AlRhMo3Nb3 (Pmm2) by r2SCAN+rVV10 -> mean atomic volume 16.2 A^3/atom
PbSi5N8 (Pm) by LDA -> mean atomic volume 11.2 A^3/atom
PbK4CSe (R3m) by PBE+D3(BJ) -> mean atomic volume 36.8 A^3/atom
SnHfO4 (Cmmm) by LDA -> mean atomic volume 12.0 A^3/atom
Ru4Ge3C (R3) by PBE -> mean atomic volume 13.9 A^3/atom
Al2CoTi (Fm-3m) by PBE -> mean atomic volume 13.9 A^3/atom
vanadium dioxide (Pnma) by MACE-MPA-0 (machine-learned potential) (remark: doubtful: it relaxed to a cell whose proportions differ from the given one's by over 8%) -> mean atomic volume 16.6 A^3/atom [experimental value: VO2 (P21/c): volume 9.84 Å³/atom (diffraction)]
Al2YScN4 (Pm) by PET-OMat-S (machine-learned potential) -> mean atomic volume 13.5 A^3/atom
yttrium nitride (P63/mmc) by r²SCAN -> mean atomic volume 17.1 A^3/atom [experimental value: YN (Fm-3m): volume 14.65 Å³/atom (diffraction)]
IrNi3Si4 (Pm), +1.5% biaxial strain in the (010) plane by GFN1-xTB (tight binding) (remark: doubtful: it relaxed to a cell whose proportions differ from the given one's by over 8%) -> mean atomic volume 14.4 A^3/atom
CdNaSb (Pnma), (100) in-plane biaxial strain of +2.4% by PBEsol -> mean atomic volume 27.1 A^3/atom
Pd2CaP2 (I4/mmm) by PBEsol -> mean atomic volume 16.3 A^3/atom
CoNi2GeSi2 (Pm), +3% biaxial strain in the (001) plane by PBEsol -> mean atomic volume 11.9 A^3/atom
Pb3NiP4 (I-42m), (100) in-plane biaxial strain of +2% by LDA -> mean atomic volume 23.9 A^3/atom
antifluorite rubidium selenide (Fm-3m), 1 GPa by PBEsol -> mean atomic volume 39.6 A^3/atom [experimental value: Rb2Se (Fm-3m) at ambient pressure: volume 42.97 Å³/atom (diffraction)]
Cu3Co3Mg2C2 (P-4m2), 7.5 GPa by PBEsol -> mean atomic volume 10.6 A^3/atom
Sn2GeC7 (Imm2) by LDA -> mean atomic volume 11.0 A^3/atom
Ge2ZrSiO6 (Pmm2) by PBEsol -> mean atomic volume 12.1 A^3/atom
PtRu3 (Pm-3m) by PBEsol -> mean atomic volume 13.7 A^3/atom
cadmium tin phosphide (R3m) by PBEsol -> mean atomic volume 25.3 A^3/atom
hcp niobium by LDA -> mean atomic volume 17.5 A^3/atom [experimental value: Nb (Im-3m): volume 18.07 Å³/atom (diffraction)]
Ba2YGaTe5 (Cmc21), -2.4% uniaxial strain along [001] by LDA -> mean atomic volume 33.2 A^3/atom [experimental value: unstrained Ba2YGaTe5 (Cmc21): volume 34.73 Å³/atom (153 K, diffraction)]
Al2In4P3Sb3 (P3m1) by PBEsol -> mean atomic volume 28.1 A^3/atom
AgZrTeSe (R3m) by PBEsol -> mean atomic volume 22.8 A^3/atom